DFT results

[r2SCAN meta-GGA] YB₄ (yttrium tetraboride) [P4/mbm]: bulk modulus B = 184 GPa; vs expt.: bulk modulus 185 GPa (powder, high-pressure X-ray diffraction)
[r2SCAN+rVV10] Mg4Pt2AlSi [P-6m2]: bulk modulus B = 105 GPa
[r2SCAN meta-GGA] KCu₃S₂ [C2/m]: bulk modulus B = 50 GPa
[DFT (PBEsol)] Ba₄PtTi₃O₁₂ [R3̄m]: bulk modulus B = 137 GPa